C4H3OsO4P [Cc] by rVV10 (remark: doubtful) → hole mass (harmonic mean over directions) 5.693 m_e
Cs2SnCl6 [I4/mmm], P21/c starting geometry by r2SCAN → energy relative to the Fm-3m structure 0.01 meV/atom
AlPSe [P2_1/m] by r2SCAN+D3(BJ) → electron effective mass 0.34 electron masses
Ta2SnO6 [C2/m] by r2SCAN → volume 14.5 Å³ per atom; vs experiment: Ta2SnO6 (Cc): volume = 12.85 Å³/atom (diffraction)